Calculated properties

| compound | space group | system | method | remark | result | measured |
|---|---|---|---|---|---|---|
| ordered Hf0.5Ti1.5CN | R3m, No. 160 | (11-20) slab, 7.7 Å film | r²SCAN+SOC | - | work function 3.33 eV | - |
| BaZn2AsSb | P4/nmm | (100) surface, 7.3 Å film | DFT-LDA | - | work function 3.89 eV | - |
| TiAu2Al | Fm-3m, No. 225 | Ag-on-Au substitution (Ag_Au), 1 in 16 | r²SCAN+rVV10+SOC | - | substitution energy 0.57 eV | - |
| VCr7 | I4/mmm, No. 139 | (100) slab, 10.0 Å film | r²SCAN+rVV10 | - | calculated band gap 0.00 eV | - |
| VNi7 | P-6m2, No. 187 | - | optB88-vdW | - | density of states within about 0.4 eV of the Fermi level 1.586 states/eV per atom | - |
| Rb2LiLuCl6 | Fm-3m, No. 225 | neutral Lu vacancy (V_Lu), 40-atom cell, from the pure elements | HSE06 hybrid DFT | doubtful: it includes the strain energy of another functional's geometry | formation energy 12.56 eV | - |
| CsBr3 | Pnma, No. 62 | (001) slab, 14.3 Å film | WC | - | ionization potential 6.47 eV | - |
| In5GaSb6 | P1, No. 1 | Sn-on-In substitution (Sn_In) (site 2 of 3), 1 in 15 | DFT (PBEsol) | doubtful | substitution energy 0.53 eV | - |
| Be3HgSe4 | P-43m, No. 215 | - | r2SCAN meta-GGA | - | hole mass (harmonic mean over directions) 0.381 m_e; energy of mixing from HgSe and BeSe in the F-43m structure 89.77 meV/atom | - |
| Rh2Ni | P-3m1, No. 164 | - | MACE-MPA-0 (machine-learned potential) | - | bulk modulus 251 GPa | - |
| AgSbS2 | Pnma, No. 62 | (100) slab, 6.2 Å film | r2SCAN meta-GGA | - | calculated smallest direct gap 0.515 eV | bulk AgSbS2 (miargyrite, monoclinic, Cc): band gap = 1.72 eV (powder, diffuse reflectance spectroscopy) |
| Ca4Hf4O11 | Pm, No. 6 | Nb-on-Hf substitution (Nb_Hf) (6-fold site), 1 in 8 | HSE06 hybrid DFT | doubtful: two programs disagree under PBEsol | substitution energy 3.14 eV | - |